DFT results

crystal, space group, system, expt., theory, remark, result
AsB4P2Sb, P-4m2, "-4.5% uniaxial deformation along [001], cell otherwise fixed", -, hybrid DFT (HSE06), -, calculated bandgap energy 1.08 eV
O8TiZn6, Fm-3m, under uniaxial strain of +1.5% in the [111] direction, -, DFT (PBEsol), -, volume 10.3 Å^3/atom
ordered Ag2Sn0.75Ge0.25, P1, -, -, DFT (PBEsol), -, volume 18.6 Å^3/atom
AlCdCuTe3, Cm, -, -, DFT (PBEsol), -, heat of formation -0.31 eV per atom
Rb2YScSe4, P2/m, -, -, DFT (PBEsol), -, polycrystalline transverse sound velocity 2.346 km/s; elastic-constant Debye temperature TD 254.8 K
ordered Na0.5K0.5TaS2, P-3m1, -, -, DFT (PBEsol), -, volume 18.4 Å^3/atom
Sr2Y2AgAuSe2Te4, Amm2, -, -, DFT (r2SCAN), -, direction-averaged optical dielectric constant 8.104; orientationally averaged refractive index in the long-wavelength limit 2.847
RbBiS2, R3m, -, -, DFT (PBEsol), -, calculated minimum direct energy gap 1.606 eV
zincblende zinc selenide, F-43m, (110) plane strained biaxially by +2%, unstrained ZnSe (F-43m): volume = 22.55 Å³/atom (diffraction), PET-MAD-S 1.6 (machine-learned potential), -, volume 23.3 Å^3/atom
AuF6Fe, R-3, -, -, MACE-MPA-0 (machine-learned potential), -, lowest optical phonon frequency at Γ (imaginary shown as negative) -75.81 1/cm
CaIn4La, Imm2, -, -, DFT (PBEsol), -, lowest optical phonon frequency at Γ (imaginary shown as negative) 35.79 1/cm
AsB4PSb2, Pmm2, 6 GPa, -, r2SCAN+D4, -, calculated bandgap energy 0.27 eV
W3MoS5Se3, P3m1, -, -, r2SCAN+D3(BJ), -, heat of formation -0.86 eV per atom
Bi3O8Sb, P-1, -, -, DFT (r2SCAN), -, direction-averaged optical dielectric constant 5.638; orientationally averaged refractive index in the long-wavelength limit 2.374
CaCd2Se4Zn, R3m, 1 GPa, -, hybrid DFT (HSE06), -, calculated minimum direct energy gap 1.808 eV
Hg4Mg2S3Se3, P1, -, -, DFT (PBEsol), doubtful: it relaxed to a cell whose proportions differ from the given one's by over 8%, bulk elastic modulus 54 GPa